Computed values

At the r²SCAN level, ordered InP$_{0.5}$As$_{0.25}$Sb$_{0.25}$ [No. 6] (remark: without LO-TO splitting) shows a top optical phonon of 303 cm⁻¹. At the GGA-PBEsol level, gallium phosphide (GaP) [No. 166] (+1.5% (0001) biaxial strain) (remark: without LO-TO splitting) shows a top optical phonon of 453 cm⁻¹. In the lab, unstrained GaP (zinc blende, F-43m) shows a highest zone-centre phonon of 367 cm⁻¹ (Raman spectroscopy). At the revPBE level, orthorhombic perovskite barium titanate (+1.2% (100) biaxial strain) (remark: without LO-TO splitting) shows a top optical phonon of 591 cm⁻¹. In experiments on unstrained BaTiO3 (Amm2), the highest zone-centre phonon is 532 cm⁻¹ (Raman scattering). According to GGA-PBEsol, Cs$_{2}$PtC$_{2}$ [No. 164] (remark: without LO-TO splitting) has a top optical phonon of 1797 cm⁻¹. Experiment gives it a highest zone-centre phonon of 1835 cm⁻¹ (powder, Raman). At the DFT-LDA level, Ti2IrCu [P21/m] (remark: without LO-TO splitting) shows a top optical phonon of 293 cm⁻¹. At the PET-OMat-S (machine-learned potential) level, TaNbWSi$_{6}$ [No. 3] (remark: without LO-TO splitting) shows a top optical phonon of 413 cm⁻¹. At the SevenNet-0 (machine-learned potential) level, ThSbTe [No. 129] (remark: without LO-TO splitting) shows a top optical phonon of 122 cm⁻¹. At the MACE-MPA-0 (machine-learned potential) level, aluminum tantalate (AlTaO$_{4}$) [No. 60] (+1.6% (010) biaxial strain) (remark: without LO-TO splitting) shows a top optical phonon of 790 cm⁻¹. At the CHGNet 0.3.0 (machine-learned potential) level, InGaTe2 [R-3m] (remark: without LO-TO splitting) shows a top optical phonon of 92 cm⁻¹. According to PET-OMAD-S (machine-learned potential), Y$_{2}$Sc$_{3}$N$_{5}$ [No. 12] (remark: without LO-TO splitting) has a top optical phonon of 610 cm⁻¹. According to PBE+D3(BJ), Sc2SeTe2 [R3m] (remark: without LO-TO splitting) has a top optical phonon of 263 cm⁻¹. At the SevenNet-l3i5+D3(BJ) (machine-learned potential) level, scandium aluminate (ScAlO$_{3}$) [No. 8] (remark: without LO-TO splitting) shows a top optical phonon of 758 cm⁻¹.